{"compound": "tetragonal MoGeSi", "space_group": "I4mm", "method": "r²SCAN", "remark": "doubtful: it includes the strain energy of another functional's geometry", "energy of formation [eV/atom]": -0.26}
{"compound": "trigonal ordered Ta0.5Nb0.5S1.5Se0.5", "space_group": "P3m1", "method": "r²SCAN", "remark": "doubtful", "density of states within about 0.4 eV of the Fermi level [states/eV per atom]": 0.630}
{"compound": "trigonal WMo2", "space_group": "P-3m1", "method": "r²SCAN", "volume [Å³/atom]": 15.8}
{"compound": "C38-type manganese aluminum germanide", "system": "(100) slab, 9.6 Å thin film", "method": "PBE", "net moment [μB/atom]": 0.75}
{"compound": "trigonal ordered Hf0.5Zr0.5S2", "space_group": "P-3m1", "method": "HSE06", "calculated widest gap near the Fermi level [eV]": 1.476, "calculated gap between filled and empty levels [eV]": 1.476}
{"compound": "rhombohedral ordered Ge0.75Si0.25", "space_group": "R3m", "system": "(11-20) slab, slab thickness 10.0 Å, H-passivated", "method": "PBE", "ionization energy [eV]": 4.45}
{"compound": "trigonal B3N2P", "space_group": "P3m1", "method": "revTPSS", "density of states within about 0.4 eV of the Fermi level [states/eV per atom]": 0.040}
{"compound": "cubic CsRbPtCl6", "space_group": "F-43m", "system": "(110) slab, 7.4 Å thin film", "method": "PET-OMat-S (machine-learned potential)", "surface energy [J/m2]": 0.07}
{"compound": "CoAg", "system": "(11-20) film, thickness ≈ 8 Å", "method": "RPBE", "net moment [μB/atom]": 0.84}
{"compound": "1T-niobium diselenide", "system": "sheet, 1 monolayer", "method": "PBE+D3(BJ)", "work function [eV]": 4.89, "expt.": "NbSe2 (P63/mmc): work function = 5.9 eV"}
{"compound": "YScGa4N6", "space_group": "Cm", "method": "PBE", "energy of formation [eV/atom]": -0.81}
{"compound": "elpasolite-type Cs2KAgF6", "method": "r²SCAN", "remark": "doubtful: the average over energy may be far from the value at the Fermi level itself, and can even change the other way", "density of states within about 0.4 eV of the Fermi level [states/eV per atom]": 0.553}